Computed values

With r2SCAN+rVV10, we obtain for AgGaP2S6 (P2/c) a magnetic moment of 0.0 μB per atom.
With DFT (PBE), we obtain for BaCuF4 (R-3) an average volume per atom of 18 Å³/atom. In experiments on BaCuF4 (Cmc21), the volume is 14.46 Å³/atom (diffraction).